crystal & space group & case & functional & remark & calculated band gap [eV] & lab value \\
\hline
Ga2S2Te & I41md & - & GLLB-SC & - & 3.6 & - \\
TiCr2NbO8 & C222 & on the lattice of TiV2NbO8 & HSE06 & - & 0.0 & - \\
Ge6H12N3OP & R3m & - & HISS+SOC & - & 4.4 & - \\
hexagonal Zr$_3$Ti$_3$Sn$_2$Si & P$\bar{6}$2m, #189 & - & r²SCAN & - & 0.0 & - \\
tetragonal copper(II) fluoride & P4$_2$/mnm, #136 & - & r²SCAN & not the ground state; doubtful & 0.6 & - \\
monoclinic Sc$_2$In$_2$P$_3$F$_3$ & C2, #5 & -1.5% uniaxial strain along [010] & evGW0@r2SCAN & - & 1.4 & - \\
orthorhombic Hf$_2$Zr$_2$Pt$_3$Au & Fmm2, #42 & - & HSE03 & - & 0.0 & - \\
Sn3Ga & Pm-3m & - & LDA & - & 0.0 & - \\
monoclinic zinc tungstate & - & at 5 GPa & DSH & - & 5.3 & - \\
La3LuSc2O9 & P3m1 & - & B3PW91 & - & 4.8 & - \\
wurtzite indium nitride & - & - & B3LYP & - & 0.9 & band gap 0.7 eV (approximate) \\
rhombohedral Mg$_2$LaTaO$_6$ & R$\bar{3}$, #148 & - & DD-RSH-CAM & - & 7.1 & - \\
Sc3PtCu2 & P4/mmm & - & optB88-vdW+SOC & - & 0.0 & - \\
orthorhombic In$_2$Al$_3$PAs$_4$ & Imm2, #44 & +3% biaxial strain in the (001) plane, other dimensions held & evGW@r2SCAN & - & 1.6 & - \\
trigonal Ba$_3$P$_2$O$_2$Se$_6$ & P$\bar{3}$m1, #164 & on the lattice of Ba3P2O2S6 & evGW0@r2SCAN & - & 2.3 & - \\
orthorhombic ordered Al$_{0.625}$Ga$_{0.375}$N & C222, #21 & +1.5% uniaxial strain along [100], other dimensions held & PBEsol & - & 2.1 & - \\
orthorhombic TiCoPtAl & Pmma, #51 & +1.5% uniaxial strain along [010] & HSE06 & - & 0.0 & - \\
tetragonal Li$_2$GeCl$_4$ & I4/mmm, #139 & on the lattice of Li2GeBr4 & HSE06 & - & 2.6 & - \\
triclinic C$_3$H$_{20}$Cl$_2$N$_2$O$_5$Pt & P$\bar{1}$, #2 & - & DD-r2SCANH & - & 5.8 & - \\
TiSn2Te6 & R-3 & R-3 order with 33% unlike pairs & r2SCAN+D3(BJ) & - & 0.0 & - \\
rhombohedral GaBPAs & R3m, #160 & - & evGW0@r2SCAN & - & 1.5 & - \\
trigonal TaPt$_4$SSe$_9$ & P3m1, #156 & - & optB88-vdW & - & 0.0 & - \\
Li5PO5 & C2/m & - & r²SCAN & - & 4.5 & - \\
WMo2Se4Te2 & P-6m2 & - & SCAN+rVV10 & - & 0.6 & - \\
monoclinic ordered Mg$_{0.5}$Zn$_{0.5}$O & C2/m, #12 & - & HSE06 & - & 3.9 & Mg0.5Zn0.5O (alloy): band gap 4.5 eV (film) \\
trigonal In$_2$CF$_2$ & P$\bar{3}$m1, #164 & - & PBEsol & - & 0.0 & - \\
trigonal Cs$_2$LiVI$_6$ & P$\bar{3}$m1, #164 & - & MS0 & - & 0.0 & - \\
monoclinic HfTiS$_3$Se & Cm, #8 & on the lattice of HfZrS3Se & HSE06+D3(BJ) & - & 1.2 & - \\
trigonal MgCdZn$_4$S$_6$ & P3m1, #156 & - & HSE06 & - & 2.9 & - \\
cubic potassium hexachlorotellurate & Fm$\bar{3}$m, #225 & on the lattice of Rb2TeCl6 & LDA & - & 2.2 & - \\
Hf2TaS5Te & P3m1 & +1.6% biaxial strain in the (0001) plane, other dimensions held & LDA & - & 0.0 & - \\
ilmenite-type zinc metastannate & - & - & HSE06 & - & 3.4 & band gap 3.7 eV (powder, optical absorption) \\